With PBEsol, we obtain for β-Zn2V2O7 in C2/m a lattice constant a of 6.438 angstrom, a length of lattice vector b of 8.487 angstrom, a c of 4.984 angstrom, a density of 4.336 g cm⁻³, an average nearest-neighbor distance ⟨d_NN⟩ of 1.767 angstrom and a lattice parameter β (conventional cell) of 104.2 deg.

With PBEsol, we obtain for GeSiN2O in Cc (+0.5% biaxial strain in the (001) plane) a lattice constant a of 9.191 angstrom, a length of lattice vector b of 5.677 angstrom, a c of 4.984 angstrom, a density of 3.697 g cm⁻³, an average nearest-neighbor distance ⟨d_NN⟩ of 1.701 angstrom and a shortest O–neighbor distance in the first coordination shell of 1.632 angstrom.

With PBE, we obtain for zinc-blende InSb in F-43m a lattice constant a of 6.640 angstrom, a density of 5.367 g cm⁻³, an average nearest-neighbor distance ⟨d_NN⟩ of 2.875 angstrom, a shortest In–neighbor distance in the first coordination shell of 2.875 angstrom and a maximum distance from In to its first-shell neighbors of 2.875 angstrom. In the lab, InSb (F-43m) shows a = 6.479 Å (298 K) and a density of 5.77 g/cm³ (300 K).

With PBE+U, we obtain for Ag2FeMn3O8 in Pmc21 a lattice constant a of 2.955 angstrom, a length of lattice vector b of 10.93 angstrom and a c of 9.489 angstrom.

With PBEsol, we obtain for B2 WMo (-4.5% uniaxial strain along [111]) a lattice constant a of 3.127 angstrom, a density of 15.23 g cm⁻³, an average nearest-neighbor distance ⟨d_NN⟩ of 2.600 angstrom, a shortest Mo–neighbor distance in the first coordination shell of 2.600 angstrom, a maximum distance from Mo to its first-shell neighbors of 2.743 angstrom and a mean ε_trans of 1.398 %.

With r²SCAN, we obtain for 51R-SiC (+0.75% uniaxial strain along [0001]) a lattice constant a of 3.077 angstrom, a c of 129.4 angstrom, a density of 3.202 g cm⁻³, an average nearest-neighbor distance ⟨d_NN⟩ of 1.887 angstrom, a shortest C–neighbor distance in the first coordination shell of 1.886 angstrom and a maximum distance from C to its first-shell neighbors of 1.905 angstrom. In the lab, unstrained SiC (51R, R3m) shows a = 3.08, c = 129 Å and a density of 3.218 g/cm³ (300 K).

With PBE, we obtain for wurtzite BeTe in P63mc (-1.5% biaxial strain in the (0001) plane) a lattice constant a of 3.931 angstrom, a c of 6.618 angstrom, a density of 5.123 g cm⁻³, an average nearest-neighbor distance ⟨d_NN⟩ of 2.424 angstrom, a shortest Te–neighbor distance in the first coordination shell of 2.424 angstrom and a maximum distance from Te to its first-shell neighbors of 2.457 angstrom. Experimentally, unstrained BeTe (F-43m) has a density of 5.09 g/cm³.

Calculations on Ti2YScO6 in P3m1 (at 1.5 GPa) with PBE yield a lattice constant a of 3.413 angstrom, a c of 11.19 angstrom, a density of 4.789 g cm⁻³, an average nearest-neighbor distance ⟨d_NN⟩ of 2.107 angstrom, a shortest Ti–neighbor distance in the first coordination shell of 2.000 angstrom and a maximum distance from Ti to its first-shell neighbors of 2.077 angstrom.

With LDA, we obtain for Sn2CGe in P3m1 (at 8 GPa) a lattice constant a of 3.366 angstrom, a c of 15.19 angstrom, a density of 7.178 g cm⁻³, an average nearest-neighbor distance ⟨d_NN⟩ of 2.330 angstrom and an average first-shell bond length around the Sn site of 2.337 angstrom.

Calculations on ScGaN2 in R-3m (+1% biaxial strain in the (0001) plane) with PBE yield a lattice constant a of 3.173 angstrom, a c of 14.88 angstrom, a density of 5.476 g cm⁻³, an average nearest-neighbor distance ⟨d_NN⟩ of 2.201 angstrom, a shortest Sc–neighbor distance in the first coordination shell of 2.236 angstrom and a maximum distance from Sc to its first-shell neighbors of 2.236 angstrom.

With LDA, we obtain for La2Ag4PbGa in R-3m a lattice constant a of 4.975 angstrom, a c of 24.10 angstrom, a density of 9.512 g cm⁻³, an average nearest-neighbor distance ⟨d_NN⟩ of 2.902 angstrom, a shortest Pb–neighbor distance in the first coordination shell of 3.124 angstrom and a maximum distance from Pb to its first-shell neighbors of 3.472 angstrom.

With PBE+D3(BJ), we obtain for HfCl4 in P2/c (+1.5% biaxial strain in the (001) plane) a lattice constant a of 6.401 angstrom, a length of lattice vector b of 7.498 angstrom, a c of 6.161 angstrom, a density of 3.814 g cm⁻³, an average nearest-neighbor distance ⟨d_NN⟩ of 2.376 angstrom and a shortest Cl–neighbor distance in the first coordination shell of 2.309 angstrom. In experiments on HfCl4 (P2/c), a = 6.327, b = 7.377, c = 6.2 Å (diffraction, on the paper's own axes). In experiments on unstrained HfCl4 (P2/c), the density is 3.9 g/cm³.